| compound | symmetry | case | functional | cell volume per atom [Å^3/atom] | measured |
|---|---|---|---|---|---|
| La2FeAlO6 | R-3, #148 | -3% isotropic strain within the (0001) plane | SevenNet-l3i5 (machine-learned potential) | 11.2 | - |
| FeCo2Ni | Pmm2 | - | EAM (force field) | 11.2 | - |
| In4Ga2As3Sb3 | C2 | +2.4% uniaxial strain along [001] | DFT (PBEsol) | 29.5 | - |
| BiRuO3 | R3c | - | DFT (PBE) | 12.3 | - |
| ordered Hg0.5Cd0.5S0.5Te0.5 | R3m, #160 | +0.75% isotropic strain within the (10-10) plane | PET-OMAD-S (machine-learned potential) | 29.7 | - |
| BaPbHf2O6 | P4/mmm, #123 | under 5 GPa pressure | r²SCAN+rVV10 | 13.9 | - |
| CaCu5-type LaNi5 | - | +0.5% isotropic strain within the (0001) plane | DFT-LDA | 13.4 | unstrained LaNi5 (P6/mmm): volume 14.42 Å³/atom (diffraction) |
| WMoS2Te2 | P3m1 | +0.8% uniaxial strain along [1-100] | rev-vdW-DF2 | 21.6 | - |
| GaAl2N3 | Cmc21 | - | MACE-MPA-0 (machine-learned potential) | 11.0 | - |
| K2V9O19 | C2/m, #12 | - | PBE+U | 12.2 | - |
| HfTi3N4 | Cmmm | -1% biaxial strain in the (001) plane | DFT (PBEsol) | 9.7 | - |
| Nb2O5 | Pbam | +1.5% biaxial strain in the (010) plane | DFT (PBE) | 18.2 | unstrained Nb2O5 (C2/c): volume 11.91 Å³/atom (diffraction) |